Simulation summary

Q: What does DFT (r2SCAN) give for ScAg$_2$Cd [Fm$\bar{3}$m]?
A: The volume is 19 Å³ per atom.

Task: estimate the DFT (r2SCAN) result for MnIr$_7$ [Fm$\bar{3}$m].
Answer: volume 14 Å³ per atom

Q: What does r2SCAN+rVV10 give for Cs$_3$Pt$_2$Hg$_7$ [I4/mmm]?
A: The volume is 35 Å³ per atom.

Task: estimate the DFT (PBEsol) result for Hf$_2$GaN [P6$_3$/mmc].
Answer: volume 15 Å³ per atom

Q: What does DFT (r2SCAN) give for Lu$_2$MgTe$_4$ [Fd$\bar{3}$m]?
A: The volume is 34 Å³ per atom.

Task: estimate the DFT (r2SCAN) result for SrNi$_2$Ga$_2$ [Fddd].
Answer: volume 19 Å³ per atom

Task: estimate the hybrid DFT (HSE06) result for LiNiSbO4 [Imma].
Answer: volume 11 Å³ per atom

Task: estimate the DFT (r2SCAN) result for ordered Sr$_{0.25}$Ca$_{0.75}$TiO$_3$ [Pm].
Answer: volume 11 Å³ per atom

Task: estimate the r2SCAN+rVV10 result for ordered Hf$_{0.75}$Zr$_{0.25}$C [Pm$\bar{3}$m].
Answer: volume 13 Å³ per atom

Task: estimate the DFT (r2SCAN) result for ordered Mg$_{0.75}$Zn$_{0.25}$S [P$\bar{4}$3m].
Answer: volume 22 Å³ per atom

Q: What does r2SCAN+rVV10 give for LiSiBO$_4$ [I$\bar{4}$]?
A: The volume is 9 Å³ per atom.
Experimentally, it has a volume of 9.29 Å³/atom (diffraction).

Task: estimate the HSE06+D3 result for N$_{16}$PoS$_{15}$F$_{48}$ [Cm].
Answer: volume 16 Å³ per atom

Task: estimate the DFT (r2SCAN) result for Gd$_2$ZrN$_3$ [P$\bar{3}$m1].
Answer: volume 14 Å³ per atom

Q: What does DFT (r2SCAN) give for ZrNiZn$_5$ [P4/mmm]?
A: The volume is 16 Å³ per atom.

Task: estimate the r2SCAN+rVV10 result for PaOBr$_3$ [C2/m].
Answer: volume 29 Å³ per atom
When it is measured, the volume is 27.98 Å³/atom (diffraction).

Q: What does r2SCAN+rVV10 give for Ba2SnTe3 [Pnma]?
A: The volume is 39 Å³ per atom.